Simulation summary

Q: What does SevenNet-0+D3(BJ) (machine-learned potential) give for Rb3Al2GaBi3H3 (space group R3) (+2% uniaxial strain along [1-100])?
A: The average volume per atom is 28.7 Å³ per atom.

Q: What does DFT (PBEsol) give for Ta2NbB6 (space group P6/mmm)?
A: The average volume per atom is 9.0 Å³ per atom.

Task: estimate the DFT (PBEsol) result for NiAu7 (space group Fm-3m).
Answer: average volume per atom 16.2 Å³ per atom

Q: What does DFT-LDA give for HfTiGe4 (space group Amm2)?
A: The average volume per atom is 16.2 Å³ per atom.

Task: estimate the r²SCAN+D3(BJ) result for B2 RhAl (space group Pm-3m) (-2% uniaxial strain along [110]).
Answer: average volume per atom 12.9 Å³ per atom

Q: What does PET-OMat-S+D3(BJ) (machine-learned potential) give for LiTiRuP (space group F-43m)?
A: The average volume per atom is 12.2 Å³ per atom.

Task: estimate the r2SCAN meta-GGA result for Ta3Ga (space group P4/mmm).
Answer: average volume per atom 17.1 Å³ per atom

Q: What does LDA+U give for MgNdPtGe2 (space group I-4m2)?
A: The average volume per atom is 18.8 Å³ per atom.

Task: estimate the PET-OMAD-S (machine-learned potential) result for Ti2Zn5Ir (space group I4/mmm).
Answer: average volume per atom 14.2 Å³ per atom

Task: estimate the r²SCAN+rVV10 result for Se2S (space group C2) (+1% biaxial strain in the (010) plane) (remark: doubtful: it relaxed to a cell whose proportions differ from the given one's by over 8%).
Answer: average volume per atom 26.2 Å³ per atom

Q: What does HSE06+D3(BJ) give for Zr2SSe2Te (space group P3m1)?
A: The average volume per atom is 24.6 Å³ per atom.

Q: What does MACE-MPA-0 (machine-learned potential) give for Mg2CdNd (space group Fm-3m)?
A: The average volume per atom is 23.9 Å³ per atom.

Task: estimate the r²SCAN+rVV10 result for BaVO2H (space group P4/mmm).
Answer: average volume per atom 12.4 Å³ per atom

In experiments on HgTe (F-43m), the volume is 33.70 Å³/atom (diffraction).
Q: What does r2SCAN meta-GGA give for mercury telluride (space group F-43m)?
A: The average volume per atom is 35.6 Å³ per atom.

Q: What does MACE-MPA-0 (machine-learned potential) give for AgIn2AsS2 (space group I-4m2)?
A: The average volume per atom is 26.9 Å³ per atom.

Task: estimate the SevenNet-l3i5 (machine-learned potential) result for Y4Se3STe2 (space group C2).
Answer: average volume per atom 32.1 Å³ per atom

Q: What does rVV10 give for NiCoS2 (space group P-4m2)?
A: The average volume per atom is 16.7 Å³ per atom.

Q: What does HSE03 give for ZrTa (space group P4/nmm)?
A: The average volume per atom is 20.6 Å³ per atom.

Q: What does r2SCAN meta-GGA give for Li5PO (space group P4/mmm)?
A: The average volume per atom is 11.1 Å³ per atom.

Task: estimate the DFT (PBEsol) result for Be4Te3Se (space group Amm2) ((010) plane strained biaxially by +1%).
Answer: average volume per atom 21.9 Å³ per atom

Q: What does HSE06 hybrid DFT give for BaCaMo4O8 (space group Amm2)?
A: The average volume per atom is 11.7 Å³ per atom.

Q: What does rev-vdW-DF2 give for SrHgSn (space group P63mc) (-2% uniaxial strain along [0001])?
A: The average volume per atom is 29.6 Å³ per atom.

Task: estimate the HSE06 hybrid DFT result for Cu5Sn (space group R32).
Answer: average volume per atom 13.6 Å³ per atom

Q: What does r2SCAN meta-GGA give for Hf4CB3 (space group Pm-3m)?
A: The average volume per atom is 13.6 Å³ per atom.

Task: estimate the PET-OMat-S (machine-learned potential) result for TiCrSe2 (space group P-31m) (remark: doubtful: it relaxed to a cell whose proportions differ from the given one's by over 8%).
Answer: average volume per atom 18.1 Å³ per atom

Measurements on YCo3B2 (P6/mmm) find a volume of 11.11 Å³/atom (diffraction).
Q: What does revTPSS give for YCo3B2 (space group P6/mmm)?
A: The average volume per atom is 10.6 Å³ per atom.

Task: estimate the r²SCAN+D3(BJ) result for ScPt2Zn3 (space group P6/mmm) (-0.5% biaxial strain in the (0001) plane).
Answer: average volume per atom 15.7 Å³ per atom

Experimentally, unstrained SiO2 (P3121) has a volume of 12.58 Å³/atom (diffraction).
Q: What does AM05 give for silica (space group P6_322) (+2.4% strain applied along the [0001] axis)?
A: The average volume per atom is 16.3 Å³ per atom.

Q: What does SevenNet-0 (machine-learned potential) give for Ir3Cu (space group P4/mmm)?
A: The average volume per atom is 14.3 Å³ per atom.

Q: What does r²SCAN+SOC give for WMoRu5Ag (space group Amm2)?
A: The average volume per atom is 14.3 Å³ per atom.

Task: estimate the PET-OMat-S+D3(BJ) (machine-learned potential) result for TeBr3 (space group Cm) (P = 2 GPa).
Answer: average volume per atom 29.8 Å³ per atom

Measurements on KZnAs (P63/mmc) find a volume of 26.43 Å³/atom (diffraction).
Q: What does r2SCAN meta-GGA give for KZnAs (space group P63/mmc)?
A: The average volume per atom is 26.2 Å³ per atom.